| Formula | Space group | Case | experiment | Theory | Volume [Å³ per atom] |
|---|---|---|---|---|---|
| C<sub>6</sub>H<sub>4</sub>BrNO<sub>3</sub> | P2<sub>1</sub>/c | under an applied pressure of 3 GPa | C6H4BrNO3 (P21/c) at ambient pressure: volume 12.58 Å³/atom (293 K, diffraction) | rVV10 | 10 |
| CSe<sub>2</sub> (carbon diselenide) | Pa-3 | - | - | HSE06+D3 | 35 |